DFT results

crystal & space group & case & theory & result & measured \\
\hline
In4AsSb3 & Pm, no. 6 & neutral antimony antisite on the indium site (site 1 of 4), relative to the pure elements, supercell of 32 atoms & PET-MAD-S 1.6 (machine-learned potential) & formation energy E_f 1.3 eV & - \\
rhombohedral BaCeO3 & R-3c & - & MACE-MPA-0 (machine-learned potential) & mean atomic volume 18 Å3/atom & volume 17.32 Å³/atom (diffraction) \\